Simulation summary

RbKCu2C4 (#115) by r2SCAN => average volume per atom 23.6 Å³ per atom
IrRu6 (#166) by HSE06 => theoretical bandgap 0.00 eV
Zr3Ti3Pb2 (P-6m2) by BLYP => near-Fermi-level density of states (DOS, window half-width ≈ 0.2 eV) 1.104 states/eV per atom
Pt4Pd5 (#139), at 2 GPa by r2SCAN => average volume per atom 15.1 Å³ per atom
ZrRh2Sn (#225), on the lattice of ZrCo2Sn by r2SCAN => theoretical bandgap 0.00 eV
Hg3Zn3SeTe5 (#156) by Stillinger-Weber (force field) => C44 16.44 GPa, Poisson's ratio (Voigt–Reuss–Hill average) 0.340, polycrystalline longitudinal sound velocity 3.216 km s⁻¹, S-wave velocity of the polycrystalline material 1.583 km s⁻¹, Debye temperature derived from elastic moduli 170.6 K
CrRhAs (P-62m), spins parallel by PBEsol => net magnetic moment μ 1.14 μB/atom
CrPS3 (C2/m) by rev-vdW-DF2 => near-Fermi-level density of states (DOS, window half-width ≈ 0.2 eV) 0.440 states/eV per atom, DOS spin polarization near EF -3.96 %, maximum site-projected spin moment 2.636 μB
BaCa3Rh6Cu2 (#160) by MACE-MPA-0 (machine-learned potential) => average volume per atom 18.7 Å³ per atom
MgScS2 (#166) by RPA@r²SCAN => formation energy per atom -1.88 eV per atom
MnGa2Se4 (I-4), +1% uniaxial strain along [001] by HSE06 => unit-cell parameter a 5.722 Å, lattice parameter c 10.96 Å, mass per unit volume 4.722 g/cc, mean nearest-neighbour distance 2.445 Å, distance from gallium to the closest atom in its first coordination shell 2.424 Å, first-shell Ga bond distance (max.) 2.424 Å [experiment: unstrained MnGa2Se4 (defect chalcopyrite, I-4): a = 5.677, c = 10.761 Å]
Cu2Al2SeTe3 (#5) by LDA => average volume per atom 25.2 Å³ per atom
Nb4Mo3Co2 (#164) by MS-PBEl => net magnetic moment μ 0.33 μB/atom
ZrTiPd2Si2 (#160) by PBEsol (remark: without LO-TO splitting) => highest phonon wavenumber at q = 0 (without LO–TO splitting) 321 cm^-1
Ir2ZnGa (#225) by PET-MAD-S 1.6 (machine-learned potential) => average volume per atom 13.5 Å³ per atom
TiIrCuIn (#216) by PBEsol+DMFT => theoretical bandgap 0.00 eV
MgCd3Zn6S10 (#6) by BLYP => directionally averaged hole effective mass (harmonic mean) 0.530 mₑ
C4N5S3 (#2), at 4.5 GPa by r²SCAN+rVV10 => near-Fermi-level density of states (DOS, window half-width ≈ 0.4 eV) 0.141 states/eV per atom
MgCdS2 (#156) by AM05 => average volume per atom 23.9 Å³ per atom
W2MoSiC4 (#156), P3m1 order with 10% unlike pairs by r2SCAN => mass per unit volume 9.298 g/cc, mean nearest-neighbour distance 1.965 Å, unit-cell parameter a 3.116 Å, lattice parameter c 22.93 Å
AgAlS2 (#156) by r2SCAN => theoretical smallest direct gap 2.396 eV [experiment: AgAlS2 (chalcopyrite, I-42d): band gap 3.13 eV]
Si3Ge5O16 (#1), at 1.5 GPa by vdW-DF2 => electron effective mass 0.45 mₑ
AgCd2AlTe4 (I-42m) by PBE0 => theoretical bandgap 2.36 eV
KBaAs (#216) by r2SCAN => electron effective mass 0.25 mₑ
PbCdSeTe (#156) by PET-OMAD-S (machine-learned potential) => average volume per atom 35.4 Å³ per atom
Ti2Se3 (P21/m) by PBEsol => near-Fermi-level density of states (DOS, window half-width ≈ 0.2 eV) 0.652 states/eV per atom
Ni8N (#136) by PET-OMat-S (machine-learned potential) => lowest zone-centre optic mode frequency (negative when imaginary) -40.20 cm^-1
IrTi4Al5 (#123) by r2SCAN => formation energy per atom -0.56 eV per atom
Nb3MoAs6 (#8), at 3 GPa by r2SCAN => average volume per atom 18.3 Å³ per atom
Ni4PtAl5 (#123) by PET-OMat-S (machine-learned potential) => formation energy per atom -0.71 eV per atom
LaCu2BiO2Se2 (#35) by PBEsol => theoretical smallest direct gap 1.004 eV
ScMn2Al5 (#139), -0.8% biaxial strain in the (001) plane by r2SCAN => εzz (z normal to the (001) plane) 0.335 %